Computed values

HISS gives rhombohedral SnB (R3m) a density of states within about 0.2 eV of the Fermi energy of 0.213 states/eV per atom and an average band velocity magnitude at EF of 12.49 10⁵ m/s. DFT (PBEsol) gives tetragonal Pb4CGe3 (P-4m2) (+3% isotropic strain within the (001) plane) a density of states within about 0.2 eV of the Fermi energy of 0.267 states/eV per atom, an energy relative to the unstrained structure of 8.865 meV/atom and a mean in-plane stress (negative in compression) of 1.642 GPa. vdW-DF-cx gives N (Cmcm) (+1.5% uniaxial strain along [010]) a calculated band gap Eg of 6.6 eV. As measured, N2 (Pa-3) has an optical gap of 8.5 eV (film, 6 K, VUV absorption). DFT (r2SCAN) predicts that hexagonal Ti4Al3 (P6/mmm) (+1.5% [1-100]/[0001] shear strain) has a lowest zone-centre optic mode frequency (negative when imaginary) of 167.6 1/cm. hybrid DFT (HSE06) gives orthorhombic CdAsP (I2_12_12_1) (remark: doubtful: it includes the strain energy of another functional's geometry) a mixing energy relative to CdAs2 and CdP2 in the I4122 structure of 23.55 meV/atom. hybrid DFT (HSE06) gives tetragonal TaNi6Cd (P4/mmm) a density of states within about 0.2 eV of the Fermi energy of 0.485 states/eV per atom. hybrid DFT (HSE06) predicts that rhombohedral In4BP4Sb (R3m) (under 3 GPa) has a calculated band gap Eg of 0.0 eV. LAK gives TiPdSi (P63mc) a V/N of 16 A^3/atom. TASK gives hexagonal Zr3Pb (P6_3/mmc) a calculated band gap Eg of 0.0 eV. In experiments on Zr3Pb (A15, Pm-3n), the band gap is 0 eV (a metal, no gap). PET-MAD-S 1.6 (machine-learned potential) predicts that hexagonal SrCuP (P6_3/mmc) (keeping the BaCuP lattice) (remark: without LO-TO splitting) has a maximum zone-center phonon frequency (no LO-TO splitting) of 203 1/cm. DFT (PBEsol) predicts that trigonal Mg2Zn4Se5Te (P3) has an incompressibility of 55 GPa. r²SCAN+SOC predicts that tetragonal HfCu2Zn (P4/mmm) (keeping the HfIr2Zn lattice) has a density of states within about 0.2 eV of the Fermi energy of 0.773 states/eV per atom. DFT (PBEsol) predicts that MgSiO3 post-perovskite (Cmcm) (+1% uniaxial strain along [010]) has an energy relative to the unstrained structure of 0.859 meV/atom and a σ (uniaxial, tension positive) of 3.800 GPa. DFT (PBEsol) gives CeSeH (P63/mmc) a calculated band gap Eg of 0.0 eV. hybrid DFT (HSE06) predicts that Cu2GaBS4 (I-4) has a calculated band gap Eg of 3.1 eV. PET-OMAD-S (machine-learned potential) predicts that tetragonal NbCuZn2 (P4/mmm) has an E_f of -0.1 eV atom⁻¹.